{"formula": "Zn₆STe₅", "sg": "P3m1", "xc": "PBEsol+D3(BJ)", "orientationally averaged effective hole mass (harmonic average) [m₀]": 0.216}
{"formula": "FeMnPtPd₂Ni₃", "sg": "Pm", "case": "under an applied pressure of 3 GPa", "xc": "DFT (PBEsol)", "net spin moment [μ_B/atom]": 1.2}
{"formula": "Li₂ZnSiTe₄", "sg": "I4̄", "xc": "DFT (PBEsol)", "remark": "without LO-TO splitting", "ω_max(Γ) [cm⁻¹]": 352}
{"formula": "VPtGa", "sg": "Cmcm", "case": "-4.5% uniaxial strain along [010]", "xc": "DFT (PBEsol)", "maximum distance from Pt to its first-shell neighbors [Å]": 2.838, "mean ε_trans [%]": 1.596}
{"formula": "CuAlSe₂", "sg": "P4₂/m", "xc": "SCAN", "remark": "doubtful: it includes the strain energy of another functional's geometry", "E_f [eV atom⁻¹]": -0.6}
{"formula": "Y₅Cu₄Ga", "sg": "P4/mmm", "case": "+2.4% uniaxial deformation along [001]", "xc": "vdW-DF3-opt1", "calculated Eg [eV]": 0.0}
{"formula": "MgZrN₂", "sg": "P3m1", "xc": "hybrid DFT (HSE06)", "E_f [eV atom⁻¹]": -1.4}
{"formula": "Ba4BiTe2I", "sg": "I4/mmm", "xc": "PET-MAD-S 1.6 (machine-learned potential)", "bulk modulus [GPa]": 26}
{"formula": "Sr₃Mn₂FeO₉", "sg": "P3m1", "xc": "DFT (r2SCAN)", "average DOS within approximately ±0.4 eV of the Fermi level [states/eV per atom]": 0.281, "spin polarization near EF [%]": 39.16, "largest on-site spin moment [μB]": 3.286}
{"formula": "TiCo", "sg": "Pm3̄m", "xc": "EAM (force field)", "remark": "not the ground state; without LO-TO splitting", "ω_max(Γ) [cm⁻¹]": 269}
{"formula": "L10 NiFe", "sg": "P4/mmm", "case": "+2.25% shear strain between [100] and [001]", "xc": "OFR2", "average DOS within approximately ±0.2 eV of the Fermi level [states/eV per atom]": 0.589, "mean magnitude of the group velocity on the Fermi surface [10⁵ m/s]": 5.005, "spin polarization near EF [%]": -43.14, "largest on-site spin moment [μB]": 2.651, "energy relative to the unstrained structure [meV atom⁻¹]": 2.665, "shear stress component [GPa]": 3.096, "measured": "unstrained Fe0.5Ni0.5 (alloy, Fm-3m): ordered moment = 2.6 μB (for Fe, neutron diffraction and magnetometry)"}
{"formula": "Mn2CrSe6", "sg": "C2/m", "xc": "MACE-MPA-0 (machine-learned potential)", "remark": "doubtful: it includes the strain energy of another functional's geometry", "E_f [eV atom⁻¹]": -0.5}
{"formula": "Pu₄SeS₃", "sg": "Pm3̄m", "xc": "DFT (r2SCAN)", "net spin moment [μ_B/atom]": 2.9}
{"formula": "Cd4S2SeTe", "sg": "P3m1", "case": "-2% uniaxial strain along [0001]", "xc": "Stillinger-Weber (force field)", "mean atomic volume [Å^3/atom]": 27}
{"formula": "La₂GaTe", "sg": "R3̄m", "xc": "hybrid DFT (HSE06)", "longitudinal sound velocity vl (polycrystalline) [km/s]": 3.762, "isotropic aggregate VS [km/s]": 2.018, "elastic Debye temperature θD [K]": 209.9}
{"formula": "In₄Te₂SeS", "sg": "R3m", "case": "(0001) in-plane biaxial strain of +2.25%, no out-of-plane cell relaxation", "xc": "rVV10", "energy relative to the unstrained structure [meV atom⁻¹]": 7.269, "average of the two in-plane principal stresses (tension taken as positive) [GPa]": 1.498}
{"formula": "Ba₂SrSn₃O₉", "sg": "Cmmm", "xc": "DFT (LDA)", "remark": "doubtful: it includes the strain energy of another functional's geometry", "E_f [eV atom⁻¹]": -2.6}
{"formula": "L10 CoPt", "sg": "P4/mmm", "xc": "DFT (PBEsol)", "net spin moment [μ_B/atom]": 1.1, "measured": "net moment = 1.2 μB/atom"}
{"formula": "Zr₂InN", "sg": "P6₃/mmc", "case": "+1.6% (0001) biaxial strain", "xc": "mBEEF", "average DOS within approximately ±0.2 eV of the Fermi level [states/eV per atom]": 0.424}
{"formula": "VB", "sg": "I41/amd", "case": "at 10 GPa", "xc": "SG4", "mean atomic volume [Å^3/atom]": 9, "measured": "VB (Cmcm) at ambient pressure: volume = 9.43 Å³/atom (diffraction)"}
{"formula": "cubic SnTiO₃", "case": "optimization started from an orthorhombic Pmmm cell", "xc": "DFT (PBEsol)", "minimum optical phonon frequency ω_min at the Γ point (imaginary modes negative) [cm⁻¹]": -187.4, "optical anisotropy Δn (ne − no)": 0.000}
{"formula": "WSi₂", "sg": "Cmcm", "xc": "DFT (PBEsol)", "E_f [eV atom⁻¹]": -0.2, "measured": "WSi2 (I4/mmm): formation enthalpy = -94.1 kJ/mol (298 K)"}
{"formula": "Ba₂LaIrO₆", "sg": "C2/m", "case": "+1% (001) biaxial strain", "xc": "CHGNet 0.3.0 (machine-learned potential)", "mean atomic volume [Å^3/atom]": 16}
{"formula": "Pt6Mn5Cu", "sg": "C2/m", "xc": "DFT (PBEsol)", "remark": "not the ground state", "calculated Eg [eV]": 0.0}